With PBEsol, we obtain for LuScCu2O2Se2 (P4mm, tetragonal) (-4.5% uniaxial strain along [110]) a calculated smallest direct gap of 1.299 eV.
With AM05, we obtain for ScInGaAlAs4 (Pm, monoclinic) (at 1 GPa) a calculated smallest direct gap of 0.758 eV.
Calculations on MgCu2SiTe3S (Pc) with M06-SX yield a calculated smallest direct gap of 1.948 eV and a median energy of the optical transitions of 5.402 eV.
Calculations on NaLiSc2S4 (P3m1, trigonal) with evGW0@r2SCAN yield a calculated smallest direct gap of 4.442 eV.
With HSE06@PBE, we obtain for KSrCO3F (P-6m2) (-3% biaxial strain in the (0001) plane) a calculated smallest direct gap of 6.092 eV. When unstrained KSrCO3F (P-6m2) is measured, the optical gap is 6.36 eV (single crystal, UV transmission cut-off wavelength).
With PBEsol, we obtain for K2Al2S3Te (C2, monoclinic) (on the lattice of Ag2Al2S3Te) a calculated smallest direct gap of 2.932 eV.
Calculations on MoF6 (R-3, rhombohedral) (on the lattice of ReF6) with HSE06+D3(BJ) yield a calculated smallest direct gap of 6.223 eV.
Calculations on CuC2N3 (Pnma, orthorhombic) (-1% biaxial strain in the (001) plane) with HSE06 (remark: doubtful: it relaxed to a cell whose proportions differ from the given one's by over 8%) yield a calculated smallest direct gap of 4.701 eV, an energy relative to the unstrained cell of 0.896 meV/atom and a mean in-plane stress, positive in tension of -0.294 GPa.
With evGW0@r2SCAN, we obtain for Sr3ZrTi2O9 (P-3m1, trigonal) (on the lattice of Ba3ZrTi2O9) a calculated smallest direct gap of 4.364 eV.
Calculations on PbSnTe2 (Amm2, orthorhombic) with TPSS yield a calculated smallest direct gap of 0.788 eV.
Calculations on SnSe (P2_1/m, monoclinic) (-3% uniaxial strain along [100], other dimensions held) with HISS+SOC yield a calculated smallest direct gap of 0.940 eV and a hole mass (harmonic mean over directions) of 0.126 m_e. As measured, unstrained SnSe (orthorhombic layered Pmcn, Pnma) has a smallest direct gap of 1.05 eV (300 K, polarised white-light reflection/transmission). As measured, unstrained SnSe (orthorhombic, distorted NaCl, Pnma) has a hole mass of 0.15 m_e.
With HSE06, we obtain for Rb2SnH5F (I4mm, tetragonal) (+0.75% uniaxial strain along [100]) a calculated smallest direct gap of 3.215 eV, a median energy of the optical transitions of 8.943 eV, an energy relative to the unstrained cell of 0.035 meV/atom and a uniaxial stress, positive in tension of 0.133 GPa.
With SCAN0, we obtain for Ca2ZnNSb (P21/m) (-1% biaxial strain in the (100) plane) a calculated smallest direct gap of 2.170 eV.
With HSE06, we obtain for Cs2CaMn2Te4 (C2/m, monoclinic) (+2.4% biaxial strain in the (010) plane, other dimensions held) a calculated smallest direct gap of 2.807 eV and a largest spin moment on one atom of 4.449 μB.
Calculations on Rb2LiAsF6 (Fm-3m, cubic) (-3.6% uniaxial strain along [001], other dimensions held) with r2SCAN+D3(BJ) yield a calculated smallest direct gap of 5.351 eV.
Calculations on Cd5S2SeTe2 (Cm, monoclinic) with r2SCAN yield a calculated smallest direct gap of 0.899 eV.